Computed values

| Formula | Space group | Theory | Result | measured |
|---|---|---|---|---|
| monoclinic C6H2KN3O7 | P21/m, #11 | HSE06 hybrid DFT | computed E_g (direct) 2.66 eV; computed band gap including spin-orbit coupling 2.66 eV | - |
| monoclinic Ba2Mg2Bi3 | C2/m, #12 | HSE06 hybrid DFT | computed E_g (direct) 0.52 eV; computed band gap including spin-orbit coupling 0.14 eV; computed spin-orbit-corrected direct band-gap energy 0.14 eV | - |
| trigonal TlPbNpCl6 | P-31c, #163 | r2SCAN+rVV10 | computed E_g (direct) 1.92 eV; computed band gap including spin-orbit coupling 1.54 eV | - |
| CaLaFeTaO6 | Pc | HSE06 hybrid DFT | computed E_g (direct) 3.18 eV; computed band gap including spin-orbit coupling 3.01 eV | - |
| orthorhombic Rb5As2Br2 | Cmce, #64 | HSE06 hybrid DFT | computed E_g (direct) 0.70 eV | - |
| monoclinic TlMg2In2Cl7 | C2/m, #12 | HSE06 hybrid DFT | computed E_g (direct) 4.01 eV; computed band gap including spin-orbit coupling 3.90 eV; computed spin-orbit-corrected direct band-gap energy 3.91 eV | - |
| InGaS3 | Cmc21 | HSE06 hybrid DFT | computed E_g (direct) 2.92 eV; computed band gap including spin-orbit coupling 2.76 eV | InGaS3 (P61): band gap 2.73 eV (imaging spectroscopic ellipsometry) |
| trigonal Ce2PoO6 | P-3m1, #164 | r2SCAN meta-GGA | computed E_g (direct) 1.80 eV; computed band gap including spin-orbit coupling 1.69 eV | - |